First-principles data

NaZnSO4F (C2/c) / SevenNet-l3i5 (machine-learned potential) (remark: without LO-TO splitting) / highest Γ-point phonon frequency: 1063 cm^-1
MnCo₄Tl₂In (Pmmm, No. 47) / SevenNet-l3i5 (machine-learned potential) (remark: doubtful: it relaxed to a cell whose proportions differ from the given one's by over 8%) / bulk modulus B0: 97 GPa
Fr₂CsCuF₆ (Fm-3m, No. 225), in the Fr₂CsAgF₆ lattice / GGA-PBEsol / net magnetic moment μ: 0.20 μB/atom
CdHg5Se3Te3 (P3m1) / HISS+SOC (remark: doubtful: the gap is so narrow that the bands may be crossed or inverted) / calculated electronic band gap: 0.13 eV
AlB2-type CaSi₂ (P6/mmm, No. 191) / WC / calculated electronic band gap: 0.00 eV [experimental value: CaSi2 (Cc type, tetragonal): band gap = 0 eV (a metal, no gap)]
Au₄SrAs₂ (R-3m, No. 166) / MACE-MPA-0 (machine-learned potential) / E_form: -0.30 eV atom⁻¹
Na2K3Br5 (C2/m) / GGA-PBEsol / conduction-band effective mass: 0.35 m_e
RbLiCaSe2 (I-4m2) / GGA-PBEsol / bulk modulus B0: 18 GPa
Pb₄SnS₃Se₂ (Imm2, No. 44), -3% biaxial strain in (100), no Poisson relaxation / r²SCAN / average distance from each atom to its closest neighbor: 2.916 Å / smallest first-neighbour distance of selenium: 2.928 Å / maximum distance from Se to its first-shell neighbors: 3.038 Å
LaAlSeS (Pm, No. 6), biaxially strained by +0.8% in the (001) plane / r²SCAN / lowest zone-center optical phonon frequency (negative if imaginary): 119.8 cm^-1
β-cristobalite SiO₂ (I-42d, No. 122) / GGA-PBEsol / E_form: -2.89 eV atom⁻¹ [experimental value: SiO2 (low quartz (α-quartz), P3121): formation enthalpy = -910.9 kJ/mol (298 K)]
α-PbO, under uniaxial strain of -3% in the [001] direction / HSE06 / calculated lowest direct band-gap energy E_dir: 3.293 eV [experimental value: unstrained PbO (P4/nmm): smallest direct gap = 2.84 eV (300 K, optical absorption)]
NaAlAsH (P6₃mc, No. 186), under uniaxial strain of +1% in the [11-20] direction / r²SCAN / calculated electronic band gap: 2.38 eV
AuCuCoSn (P3m1), at 10 GPa / GGA-PBEsol / atomic volume: 15.5 A^3/atom
Sn2PbSi (R3m) / r²SCAN / DOS within ~0.2 eV of EF: 0.138 states/eV per atom
KGeBi (R3m, No. 160), in the KGeSb lattice / r²SCAN / average distance from each atom to its closest neighbor: 2.972 Å / average distance from the Bi site to its 3 nearest neighbors: 2.772 Å
cotunnite-type CaH₂ (Pnma, No. 62) / HSE12 / calculated lowest direct band-gap energy E_dir: 5.287 eV
Ba₂Sb₂O₂Te₃ (C2/m, No. 12) / r²SCAN (remark: doubtful) / relative permittivity εr (electronic contribution, averaged over directions): 12.20 / orientationally averaged refractive index in the long-wavelength limit: 3.493
monoclinic NiP₂ (C2/c, No. 15) / PET-OMAD-S (machine-learned potential) / bulk modulus B0: 122 GPa
Pt₂Cd (P-3m1, No. 164) / GGA-PBEsol / ab-plane ρ × λ: 6.805 10⁻¹⁶ Ω m² / bulk resistivity × MFP, c direction: 20.68 10⁻¹⁶ Ω m²
Ba₂AuO₃ (Immm, No. 71) / GGA-PBEsol / bulk modulus B0: 87 GPa
CsLaTe₂ (R3m, No. 160) / r²SCAN / atomic volume: 44.1 A^3/atom
ordered CaZnSe₀.₅Te₁.₅ (Cm, No. 8) / DD-r²SCANH / calculated lowest direct band-gap energy E_dir: 2.218 eV
Y₂SbSe (C2/m, No. 12) / r²SCAN / DOS within ~0.4 eV of EF: 0.376 states/eV per atom / highest Γ-point phonon frequency of the simulation cell: 187.8 cm^-1